Simulation summary

* triclinic CuAuZn6 [P-1]: r²SCAN shear modulus of elasticity 39.5 GPa, Young's modulus (Y) 105 GPa, Poisson ratio 0.33, calculated density 9.40 g/cm3, hydrostatic bulk modulus 105 GPa, universal anisotropy index A^U 0.30
* wurtzite HgS [P63mc]: r2SCAN+rVV10 atomic volume 25.6 Å³/atom; vs experiment: HgS (F-43m): volume = 25.05 Å³/atom (diffraction)
* cubic Hf6AuSn [Pm-3]: r²SCAN absorption cross section per unit volume of a small sphere in water from 400 to 700 nm 17 μm²/μm³, absorption cross section per unit volume of a small sphere in water from 700 to 1350 nm 3.2 μm²/μm³
* ZrNbGe [P4/nmm]: r²SCAN first-neighbor distance r(Nb–Nb) 2.72 Å, minimum Nb–Ge interatomic distance 2.77 Å, minimum Zr–Ge interatomic distance 2.83 Å
* orthorhombic Y2W3O12: r2SCAN with spin–orbit coupling valence-band spin splitting 0.00 meV, spin-splitting coefficient αVB 0.00 eV Å, conduction-electron spin splitting 0.00 meV, conduction-band spin-splitting coefficient α 0.00 eV Å
* monoclinic C22H27Cl2NSn [C2]: r2SCAN+rVV10 shifted to the HSE06 gap RI at 589 nm (19° from the c axis) 1.78, principal refractive index at 589 nm (60° from a) 1.80, index of refraction along b at a wavelength of 589 nm 1.80
* orthorhombic HfPdSi [Pnma]: r²SCAN (remark: metallic, and in good metals electrons carry most of the heat) K/μ 1.79, longitudinal wave speed cL 5.41 km s⁻¹, shear wave velocity 3.06 km s⁻¹, mean sound velocity vm 3.40 km s⁻¹, Debye temperature 402 K, minimal lattice thermal conductivity (k_min) 1.0 W m⁻¹ K⁻¹
* Ca2Ni2Ge2N [C2/m]: r²SCAN occupation n_3d per Ni atom 8.7, occupied Ni 3d band center relative to the Fermi level -2.40 eV, occupation n_4s per Ge atom 1.6, occupied Ge 4s band center relative to the Fermi level -8.95 eV, occupation n_4p per Ge atom 3.4, occupied Ge 4p band center relative to the Fermi level -2.98 eV
* KCrSn2Cl8 [P-1]: r2SCAN+U+rVV10 heat of formation -1.41 eV per atom
* monoclinic C8H5BrO3 [P21/c]: r2SCAN+rVV10 density of states effective mass for electrons 7.2 m0, electron effective density of states (Nc) at 300 K 4.8e+20 per cm³, energy offset of the second conduction band from the first 0.00 eV, effective mass of holes 8.8 m0, valence-band density-of-states effective mass 8.4 m0, Nv at 300 K 6.1e+20 per cm³
* rhombohedral Sc3Hf3NbN8 [R-3m]: r²SCAN average interband ε₂ between 800 and 2500 nm 3.7
* monoclinic Y6Bi2Sb3Te [C2/m]: r2SCAN+rVV10 ε″ (interband, 3 eV) 11, ε″ (interband, 5 eV) 10
* orthorhombic Ba5Ge2Br2 [Cmce]: r2SCAN+rVV10 unsigned quadrupole coupling constant (QCC) of Br 7.97 MHz, highest-frequency Br NQR line 4.52 MHz
* orthorhombic KLiO [Cmce]: r²SCAN K0 40 GPa
* trigonal Ca3Cu2Zn2Bi4 [P-3m1]: HSE calculated VBM–CBM gap 0.00 eV
* hexagonal Mo5Ge3C [P63/mcm]: r²SCAN occupation n_2p per C atom 3.1, occupied C 2p band center relative to the Fermi level -5.41 eV